rubidium lithium zinc telluride RbLiZnTe₂ (#156) by SevenNet-l3i5 (machine-learned potential) -> stiffness matrix element C44 10.36 GPa, Poisson's ratio νH in the Hill approximation 0.302, aggregate compressional wave velocity VP 2.911 km/s, transverse sound velocity vt of the polycrystalline aggregate 1.549 km/s, Debye temperature derived from elastic moduli 162.6 K
intermetallic RuCu₄Al₃ (#156) by MS2 -> calculated band gap Eg 0.00 eV
intermetallic GdTi₂Mn₃ (#123) by MACE-MPA-0 (machine-learned potential) (remark: not the ground state) -> lowest optical phonon frequency at Γ (imaginary shown as negative) 65.55 cm-1
intermetallic NaMgBi (#216) by AM05 -> G_VRH 16.98 GPa, polycrystalline Young's modulus (Hill) 42.50 GPa, stiffness matrix element C11 51.22 GPa, stiffness matrix element C12 17.12 GPa, stiffness matrix element C44 16.94 GPa, Poisson's ratio νH in the Hill approximation 0.251
intermetallic RhPd (#187), at the lattice parameters of PtPd by PBEsol -> intraband plasma frequency ωp (E ∥ c) 5.601 eV, directionally averaged resistivity–mean free path product 4.942 10⁻¹⁶ Ω m², ρλ perpendicular to the c-axis 4.766 10⁻¹⁶ Ω m², ρλ along the c-axis 5.337 10⁻¹⁶ Ω m²
Sr3AuN (Pm-3m) by r2SCAN -> formation energy per atom -0.65 eV/atom
Ga6N5As (P31m) by PBEsol -> calculated lowest direct band-gap energy E_dir 0.981 eV
NaSrInF6 (P312), at 2.5 GPa by MACE-MPA-0 (machine-learned potential) -> average volume per atom 16.0 Å³/atom
BaMgC₂O₆ (#148) by LDA -> formation energy per atom -2.50 eV/atom; vs measured: BaMgC2O6 (R-3c): formation enthalpy -2351 kJ/mol (298.15 K, temperature dependence of the solubility product)
intermetallic TaVPd₂ (#99) by PET-MAD-S 1.6 (machine-learned potential) -> B0 190 GPa
InAl₃N₃As (#160) by r2SCAN -> average DOS within approximately ±0.2 eV of the Fermi level 0.115 states/eV per atom
Al₅N₂As₃ (#119) by PET-OMat-S (machine-learned potential) -> formation energy per atom -0.58 eV/atom
tetragonal BaO₂, [001]–[110] shear strain: +1.2% by PBEsol (remark: without LO-TO splitting) -> highest phonon wavenumber at q = 0 (without LO–TO splitting) 917 cm-1; vs measured: unstrained BaO2 (I4/mmm): highest zone-centre phonon 843 cm⁻¹ (powder, Raman)
In₃AlP₂As₂ (#8) by PBEsol -> calculated band gap Eg 0.51 eV
Cu2O3 (Fdd2), on the lattice of Ag2O3 by PBEsol -> calculated band gap Eg 0.00 eV
intermetallic Ni₂CuIn (#123) by HSE06 -> average DOS within approximately ±0.4 eV of the Fermi level 0.267 states/eV per atom